Calculated properties

YGaN$_2$ (yttrium gallium nitride) (C2/m); r2SCAN meta-GGA; calculated density: 6.218 g/cm3; average distance from each atom to its closest neighbor: 2.070 Å; a: 5.499 Å; lattice parameter b: 10.29 Å; cell parameter along the c axis: 5.431 Å; lattice parameter β (conventional cell): 103.4 degrees
Au2GeSe3 (Cmc21), +1.5% biaxial strain in the (100) plane; M06-SX; calculated E$_g$^dir: 2.085 eV
Pb$_4$CdTe$_5$ (lead cadmium telluride) (C2/m); DFT-LDA (remark: doubtful: the gap is so narrow that the bands may be inverted); directionally averaged hole effective mass (harmonic mean): 0.155 m₀
Ta3Ru4Cu (Pmmm), +1% uniaxial strain along [001]; DFT (PBEsol); density of states within about 0.2 eV of the Fermi energy: 0.359 states/eV per atom; strain energy per atom: 0.964 meV atom⁻¹; longitudinal stress in uniaxial tension (+) or compression (−): 2.257 GPa
Sc$_3$Ru$_2$Zn$_4$ intermetallic (C2/m); HSE06 hybrid DFT; calculated E$_{gap}$: 0.00 eV
CaSiCl$_6$ (Fm-3m); r2SCAN meta-GGA (remark: doubtful); directionally averaged hole effective mass (harmonic mean): 1.734 m₀
Cd$_3$AsCl$_3$ (Pm); PET-OMAD-S (machine-learned potential); compression modulus: 22 GPa
MoNi7 (P-6m2), +1% biaxial strain in the (0001) plane; r2SCAN meta-GGA; density of states within about 0.2 eV of the Fermi energy: 1.109 states/eV per atom; strain energy per atom: 3.033 meV atom⁻¹; half-trace of the in-plane stress tensor (compression negative): 4.245 GPa
KPH (P1); HSE06 hybrid DFT (remark: doubtful: two programs disagree under PBEsol); mean atomic volume: 26.0 Å3/atom
AlHf$_4$C$_2$Se (P-6m2); r2SCAN meta-GGA; mean atomic volume: 16.2 Å3/atom
Co9B2Ge4 (I-42m), +3% uniaxial strain along [001]; PBEsol+DMFT; calculated E$_{gap}$: 0.00 eV
PtP (platinum phosphide) (R-3m), -4.5% (0001) biaxial strain; r2SCAN meta-GGA; a: 3.755 Å; cell parameter along the c axis: 17.18 Å; calculated density: 10.74 g/cm3; average distance from each atom to its closest neighbor: 2.308 Å; smallest first-neighbour distance of phosphorus: 2.308 Å; longest P bond length in the first coordination shell: 3.207 Å
CuZnGa2 (Cmcm), -1% biaxial strain in the (010) plane; HSE06 hybrid DFT; density of states within about 0.2 eV of the Fermi energy: 0.240 states/eV per atom; strain energy per atom: 1.859 meV atom⁻¹; half-trace of the in-plane stress tensor (compression negative): -1.575 GPa
RbNCO (R3m), constrained to the KNCO lattice; GW (G₀W₀@r2SCAN); calculated E$_{gap}$: 7.60 eV
ordered Hf$_{0.5}$Ti$_{0.5}$Au (C2/m), +3.6% uniaxial strain parallel to [100]; HISS; net magnetic moment μ: 0.41 μ_B/atom
FeCuPb$_2$O$_3$S (P4/nmm); DFT (PBEsol); density of states within about 0.4 eV of the Fermi energy: 0.475 states/eV per atom; spin polarization near E$_F$: -54.23 %; largest atomic spin magnetic moment: 3.357 μ_B
C$_3$H$_6$N$_8$ (P-1), P = 3 GPa; r2SCAN+D3(BJ); calculated E$_g$^dir: 4.261 eV
Sr$_5$CaO$_6$ (strontium calcium oxide) (C2/m); rigid-ion Morse (force field) (remark: without LO-TO splitting); highest-frequency Γ mode without LO–TO splitting: 479 cm⁻¹
Sr$_2$In$_6$Cd intermetallic (P-3m1); HSE06 hybrid DFT; calculated E$_{gap}$: 0.00 eV
KCsTeF$_6$ (P312); HSE06 hybrid DFT; a: 6.549 Å; cell parameter along the c axis: 5.893 Å; calculated density: 3.138 g/cm3; average distance from each atom to its closest neighbor: 2.250 Å; smallest first-neighbour distance of potassium: 2.666 Å; longest K bond length in the first coordination shell: 2.666 Å
LiNi$_4$Sb$_2$ (lithium nickel antimonide) (R-3m); DFT (PBEsol); calculated E$_{gap}$: 0.00 eV
Cu$_2$ZnGaTe$_4$ (copper zinc gallium telluride) (C2); MACE-MPA-0 (machine-learned potential); mean atomic volume: 28.2 Å3/atom
V$_6$Cr$_2$Mo$_3$In intermetallic (Immm), P = 12 GPa; CHGNet 0.3.0 (machine-learned potential); mean atomic volume: 13.5 Å3/atom
KBe2BO3F2 (R32), started as C2; SevenNet-l3i5+D3(BJ) (machine-learned potential); structural energy difference relative to the R-3c form: -0.35 meV atom⁻¹
Al$_2$Ag$_2$S$_3$Te (C2); PBE0; calculated E$_g$^dir: 3.313 eV
nickel (Im-3m); SevenNet-l3i5 (machine-learned potential); mean atomic volume: 10.9 Å3/atom [measured: Ni (Fm-3m): volume = 10.94 Å³/atom (diffraction)]
Ni5PbSi (P4/mmm); r2SCAN+rVV10; density of states within about 0.2 eV of the Fermi energy: 0.238 states/eV per atom
Ti$_2$CoCuAl$_4$ intermetallic (R-3m), -1% (11-20) biaxial strain; SevenNet-l3i5 (machine-learned potential); mean atomic volume: 13.9 Å3/atom
Li2ThBi2 (P-3m1), at 3 GPa; TM (remark: doubtful: the gap is so narrow that the bands may be inverted); m$_e$*: 0.28 m₀
PdCuZn$_4$ intermetallic (C2/m); PET-OMAD-S (machine-learned potential); compression modulus: 123 GPa
Mo$_2$ReSnS$_8$ (molybdenum rhenium tin sulfide) (Amm2); r2SCAN+D3(BJ); calculated density: 5.465 g/cm3; average distance from each atom to its closest neighbor: 2.419 Å; a: 12.08 Å; lattice parameter b: 6.587 Å; cell parameter along the c axis: 11.51 Å
manganese arsenide (P6$_3$/mmc); PET-OMat-S (machine-learned potential); mean atomic volume: 15.8 Å3/atom [measured: MnAs (Pnma): volume = 16.73 Å³/atom (diffraction)]